Computed values

cubic Sc$_2$O$_3$ (space group Ia$\bar{3}$, no. 206) | revPBE+D3 | cell volume per atom: 11.9 Å³ per atom [observed: volume = 11.80 Å³/atom (diffraction)]
half-Heusler SnPtHf | r²SCANh | cell volume per atom: 21.2 Å³ per atom [observed: volume = 20.94 Å³/atom (diffraction)]
In$_2$Li$_2$GeS$_6$ (space group Cc, no. 9) | MS2 | cell volume per atom: 22.8 Å³ per atom [observed: volume = 22.29 Å³/atom (296 K, diffraction)]
francisite (BiCu$_3$O$_8$Se$_2$Cl) | HSE | cell volume per atom: 15.1 Å³ per atom [observed: volume = 14.73 Å³/atom (diffraction)]
rock-salt EuS (space group Fm-3m) | GGA-PBEsol | cell volume per atom: 23.5 Å³ per atom [observed: volume = 26.58 Å³/atom (diffraction)]
chalcopyrite AlAgS$_2$ (space group I$\bar{4}$2d, no. 122) | HSE | cell volume per atom: 21.4 Å³ per atom [observed: volume = 20.80 Å³/atom (diffraction)]
rhombohedral PbCs$_4$Br$_6$ | revTPSS | cell volume per atom: 44.6 Å³ per atom [observed: volume = 42.74 Å³/atom (293 K, diffraction)]
half-Heusler PtYSb | HSE | cell volume per atom: 23.5 Å³ per atom [observed: volume = 23.05 Å³/atom (diffraction)]
AuCu3-type Pt$_3$Y | LDA | cell volume per atom: 16.4 Å³ per atom [observed: volume = 16.93 Å³/atom (diffraction)]
GaTb$_4$SbS$_9$ (space group Aea2, no. 41) | HSE | cell volume per atom: 22.1 Å³ per atom [observed: volume = 21.94 Å³/atom (293 K, diffraction)]
scacchite (MnCl$_2$) (space group R$\bar{3}$m, no. 166) | r²SCAN+U+rVV10 | cell volume per atom: 22.9 Å³ per atom
Cu$_3$Pt (space group Pm$\bar{3}$m, no. 221) | r²SCANh | cell volume per atom: 12.5 Å³ per atom
rock-salt LaP (space group Fm-3m) | GGA-PBE | cell volume per atom: 27.7 Å³ per atom [observed: volume = 27.34 Å³/atom (diffraction)]
RhSb$_3$ (space group Im$\bar{3}$, no. 204) | GGA-PBE | cell volume per atom: 25.8 Å³ per atom [observed: volume = 24.59 Å³/atom (diffraction)]
LiCsSO$_4$ (space group Pnma, no. 62) | HSE | cell volume per atom: 16.6 Å³ per atom [observed: volume = 16.25 Å³/atom (diffraction)]
triclinic CuWO4 (space group P-1) | optB88-vdW | cell volume per atom: 11.4 Å³ per atom [observed: volume = 11.10 Å³/atom (diffraction)]